## ilmenite-type MgSiO<sub>3</sub>, sheared by +4.5% between the [11-20] and [0001] axes
rigid-ion Morse (force field) results
remark: without LO-TO splitting
maximum zone-center phonon frequency (no LO-TO splitting): 924 cm⁻¹
expt.: unstrained MgSiO3 (R-3): highest zone-centre phonon = 802 cm⁻¹ (powder, 293 K, Raman spectroscopy)